{"formula": "WSeS", "sg": "R3m", "xc": "GGA-PBE", "crystallographic density D_x [g/cm³]": 7.19, "energy relative to competing phases [meV/atom]": 8, "atomization energy per atom [eV/atom]": 5.38}
{"formula": "LaNiGe3", "sg": "I4mm", "xc": "r2SCAN meta-GGA", "average volume per atom [Å^3/atom]": 18.8}
{"formula": "MnAl2O5", "sg": "C2/c", "xc": "r²SCAN+U", "average volume per atom [Å^3/atom]": 9.0}
{"formula": "AgHg4O4F", "sg": "C2/c", "xc": "HSE06 hybrid DFT", "calculated direct gap E_g^dir [eV]": 2.06}
{"formula": "FeO(OH)", "sg": "Pna21", "xc": "GGA-PBE", "total magnetic moment per atom [μB per atom]": 0.00}
{"formula": "L10 CoPt", "xc": "GGA-PBEsol", "ΔE_f [eV/atom]": -0.07}
{"formula": "orthorhombic LaYO3", "sg": "Pnma", "xc": "GGA-PBE", "calculated direct gap E_g^dir [eV]": 4.41}
{"formula": "alpha-BiI", "sg": "C2/m", "xc": "HSE06 hybrid DFT", "calculated direct gap E_g^dir [eV]": 1.16, "experiment": "band gap = 0.17 eV (roughly, a direct gap, at 80 K, by angle-resolved photoemission, on a single crystal)"}